PBE gives ordered Mg0.8Zn0.2O [R-3m, #166] (remark: doubtful: it includes the strain energy of another functional's geometry) an energy of formation of -2.4 eV per atom.
r²SCAN predicts that AuBiSe2 [P3m1] (at 8 GPa) has a calculated band gap of 0.0 eV.
PBEsol+D3(BJ) predicts that ordered Cd0.25Mg0.5Zn0.25S0.75Se0.25 [Cm, #8] ((001) plane strained biaxially by +2.4%, remaining dimensions unchanged) has a hole mass (harmonic mean over directions) of 0.468 m_e, an energy relative to the unstrained cell of 10.08 meV/atom and a mean in-plane stress, positive in tension of 3.021 GPa.
HSE06@PBE predicts that Al2B3N5 [Fmm2, #42] has a calculated band gap of 3.7 eV.
HSE06@PBE predicts that Ge3Si3N8 [Imm2] (-1% biaxial strain in the (001) plane) has a calculated band gap of 3.3 eV.
PBEsol predicts that YSc2Al3N6 [C2/m, #12] (+1% isotropic strain within the (001) plane) (remark: without LO-TO splitting) has a top optical phonon of 685 cm⁻¹.
PBE gives PdNiAg2 [Pmmm] (+0.8% biaxial strain in the (010) plane) a calculated band gap of 0.0 eV.
PBE gives a free-standing 2D crystal of SnPtS4 an ionization potential of 6.3 eV.
PBE predicts that ordered Ta1.5Nb0.5CN [P3m1, #156] (uniaxially strained by +2% along [0001]) has a mean transverse strain of -0.867 %.
PBEsol gives ordered Ca3Sn0.5Ge0.5O [P4/mmm, #123] (P4/mmm site ordering, fraction of unlike pairs = 67%) a volume of 21 Å³ per atom.
PBE gives TmMn5Ga7 [Imm2, #44] (remark: 4f levels left out) a calculated gap between filled and empty bands at the mesh's k-points, which can be wider than the band gap (0 if under 0.1 eV) of 0.00 eV.
PBE predicts that a free-standing 2D crystal of ordered SnSe1.5S0.5 has a calculated band gap of 0.8 eV.
PBE gives beta-LiAl [Fd-3m] (at 5 GPa) a density of states within about 0.2 eV of the Fermi level of 0.165 states/eV per atom and a mean Fermi velocity of 5.357 10⁵ m/s.
PBEsol gives Ti4V3MoN4 [Pmm2, #25] (+1.5% isotropic strain within the (010) plane) a calculated band gap of 0.0 eV.
PBEsol gives GeSc2Se2Te2 [I-4m2, #119] (-0.75% isotropic strain within the (001) plane) a strain normal to the (001) plane of 0.145 %.
Experiment gives unstrained Ni0.75Pd0.25 (alloy, Fm-3m) a saturation moment per atom of 0.59 μB. revPBE gives PdNi3 [C2/m, #12] (uniaxially strained by +0.8% along [001]) a net moment of 0.6 μB per atom.
PBEsol gives InAlO3 [R32, #155] (-4.5% isotropic strain within the (0001) plane) a lattice constant a of 4.959 Å, a lattice constant c of 14.18 Å, a density of 6.263 g/cm³, a mean distance to the nearest neighbour of 1.941 Å, a shortest distance from O to its first shell of neighbours of 1.886 Å and a longest distance from O to its first shell of neighbours of 2.033 Å.
PBEsol predicts that Mn3FeSi4 [R3, #146] (uniaxially strained by +2% along [0001]) has a net moment of 0.4 μB per atom.
PET-OMat-S (machine-learned potential) gives PdCo7 [Fmmm, #69] a volume of 12 Å³ per atom.
PBEsol gives NaLiAsPN4 [I-4, #82] (uniaxially strained by +0.75% along [001]) (remark: doubtful) a hole mass (harmonic mean over directions) of 1.394 m_e.
GLLB-SC gives ordered WS1.5Se0.5 [P3m1, #156] (uniaxial ε_[11-20] = +3%, ε⊥ = 0) a mean electron mass of 0.43 electron masses.
EAM (force field) gives CoNiCu [Cm, #8] (remark: without LO-TO splitting) a top optical phonon of 300 cm⁻¹.
r²SCAN gives TiNi [P4/nmm, #129] (+2% isotropic strain within the (001) plane) a density of states at the Fermi level of 1.293 states/eV per atom and a mean Fermi velocity of 2.052 10⁵ m/s.
PET-OMat-S+D3(BJ) (machine-learned potential) predicts that VTaO4 [R-3m, #166] (remark: without LO-TO splitting) has a top optical phonon of 679 cm⁻¹.